Calculations on ordered W0.2Mo0.8 [I4/m, No. 87] (ε_biax = +0.5% in the (100) plane) with PET-OMat-S (machine-learned potential) yield a V/N of 16.0 Å³/atom.
With r²SCAN, we obtain for ordered Hf0.25Zr0.75O2 [C2/m, No. 12] a V/N of 10.9 Å³/atom.
With GGA-PBE, we obtain for rock-salt GeSe [Fm-3m] (at 1 GPa) a V/N of 22.3 Å³/atom. When GeSe (Pnma) at ambient pressure is measured, the volume is 22.57 Å³/atom (diffraction).
With GGA-PBEsol, we obtain for MnPtNi2 [Pmm2, No. 25] (ε_biax = +2% in the (001) plane) a V/N of 12.6 Å³/atom.
With GGA-PBEsol, we obtain for ordered Mo0.25W0.75 [Ama2, No. 40] a V/N of 15.7 Å³/atom.
Calculations on InGe2TaTe8 [Cm, No. 8] (uniaxially strained by -0.75% along [010]) with PBE+D3(BJ) yield a V/N of 28.1 Å³/atom.
Calculations on M'-type yttrium tantalate (uniaxially strained by -1% along [001]) with GGA-PBEsol yield a V/N of 12.1 Å³/atom. In experiments on unstrained YTaO4 (P2/c), the volume is 12.25 Å³/atom (diffraction).
With GGA-PBE, we obtain for Pd3Co5Si8 [Cm, No. 8] (uniaxially strained by +1% along [100]) a V/N of 13.0 Å³/atom.
Calculations on BaPbZr2O6 [Pmm2, No. 25] with MACE-MPA-0 (machine-learned potential) yield a V/N of 15.3 Å³/atom.
Calculations on HfZrGe2O8 [I-4, No. 82] (ε_biax = +1.5% in the (100) plane) with GGA-PBEsol yield a V/N of 10.5 Å³/atom.
With PET-OMat-S (machine-learned potential), we obtain for PdCo2RuGe2 [P-6m2, No. 187] (under 5 GPa pressure) a V/N of 13.0 Å³/atom.
With GGA-PBEsol, we obtain for Rh3Ag3Sb2 [P4mm, No. 99] a V/N of 16.7 Å³/atom.
Calculations on Ga5AlP6 [P3m1, No. 156] (ε_biax = -0.5% in the (0001) plane) with GGA-PBE yield a V/N of 20.7 Å³/atom.
With r²SCAN, we obtain for SnPbZrNbO6 [P4mm, No. 99] (under 5 GPa pressure) a V/N of 13.7 Å³/atom.
With PET-OMat-S (machine-learned potential), we obtain for CrCoO3 [R3c, No. 161] (remark: not the ground state) a V/N of 9.4 Å³/atom.
Calculations on GeSi2O6 [C2] (+2% biaxial strain in the (001) plane) with PET-MAD-S 1.6 (machine-learned potential) yield a V/N of 13.4 Å³/atom.